Calculated properties

With HSEsol, we obtain for Ba6CoGe3Ni2 [Cm] (remark: doubtful) a maximum atom-resolved spin moment of 1.976 Bohr magnetons and an excess enthalpy over a mechanical mixture of R3m Ba2NiGe and R3m Ba2CoGe of 5.496 meV/atom. Calculations on NiPSr [P-6m2] (constrained to the SrPtP lattice) with DFT (LDA) (remark: doubtful) yield a maximum atom-resolved spin moment of 0.000 Bohr magnetons. With DFT (LDA), we obtain for Cl3FK2V [Immm] (remark: not the ground state) a maximum atom-resolved spin moment of 2.993 Bohr magnetons. With TASK, we obtain for Ba2CrO6Sb [Fm-3m] (under biaxial strain of +1.5% in the (111) plane, other dimensions fixed) a maximum atom-resolved spin moment of 2.873 Bohr magnetons. Calculations on KCoO2 [P4/nmm] with r2SCAN-L (remark: not the ground state) yield a maximum atom-resolved spin moment of 2.827 Bohr magnetons. Measurements on MnS (α, Fm-3m) find an ordered moment of 5 μB (for Mn, low temperature, neutron diffraction). With hybrid DFT (HSE06), we obtain for MnS [I-4m2] a maximum atom-resolved spin moment of 4.443 Bohr magnetons. Calculations on Se4Te2VW2 [P3m1] with HSE12 yield a maximum atom-resolved spin moment of 1.448 Bohr magnetons. With hybrid DFT (HSE06), we obtain for CrF6Pb [R-3] a maximum atom-resolved spin moment of 1.972 Bohr magnetons. With DFT (r2SCAN), we obtain for SrMoF6 [P312] (+1.6% biaxial strain in the (11-20) plane) a maximum atom-resolved spin moment of 1.266 Bohr magnetons. With r2SCAN+rVV10, we obtain for BeMn3Te4 [P3m1] (constrained to the BeCd3Te4 lattice) a maximum atom-resolved spin moment of 4.489 Bohr magnetons. With hybrid DFT (HSE06), we obtain for Li3CoO4 [Cmmm] (remark: not the ground state) a maximum atom-resolved spin moment of 1.506 Bohr magnetons. With TM, we obtain for CrLa2MoO8 [C2] a maximum atom-resolved spin moment of 1.669 Bohr magnetons. With MGGAC, we obtain for Ga3GdO6 [R3] a maximum atom-resolved spin moment of 6.795 Bohr magnetons. With DFT (r2SCAN), we obtain for CoF6Sb [R-3] a maximum atom-resolved spin moment of 2.744 Bohr magnetons. Calculations on AuF6O2 [P-1] with HSE06+D3(BJ) yield a maximum atom-resolved spin moment of 0.316 Bohr magnetons. Experimentally, NiO4W (P2/c) has an ordered moment of 2.25 μB (for Ni, by neutron diffraction, on a single crystal). With r2SCAN+rVV10, we obtain for NiO4W [P2/c] ((100) in-plane biaxial strain of +3%) (remark: not the ground state) a maximum atom-resolved spin moment of 1.702 Bohr magnetons. With PBEsol+SOC, we obtain for HfS8Ti2V [P3m1] a maximum atom-resolved spin moment of 1.077 Bohr magnetons and a largest magnitude of the atomic orbital moment μL of 0.011 Bohr magnetons. Calculations on Mn2OSe [Fdd2] with DFT (LDA) yield a maximum atom-resolved spin moment of 4.402 Bohr magnetons. With r2SCAN+SOC, we obtain for NaO2Tb [I41/amd] a maximum atom-resolved spin moment of 5.769 Bohr magnetons and a largest magnitude of the atomic orbital moment μL of 0.368 Bohr magnetons. With DFT (LDA), we obtain for Gd3RbS6Tl2 [C2/m] a maximum atom-resolved spin moment of 6.906 Bohr magnetons. With hybrid DFT (HSE06), we obtain for Sr2MnO2Cl2 [I4/mmm] (+1.6% uniaxial strain along [001]) a maximum atom-resolved spin moment of 4.293 Bohr magnetons, an elastic strain energy of 0.796 meV/atom and a uniaxial stress (tension positive) of 0.842 GPa. With RS-DDH, we obtain for CuSiO3 [Pmma] (remark: not the ground state) a maximum atom-resolved spin moment of 0.779 Bohr magnetons. With hybrid DFT (HSE06), we obtain for F6KRh [R-3] a maximum atom-resolved spin moment of 1.193 Bohr magnetons. With B3PW91, we obtain for Na3MnH6 [R-3] a maximum atom-resolved spin moment of 2.104 Bohr magnetons.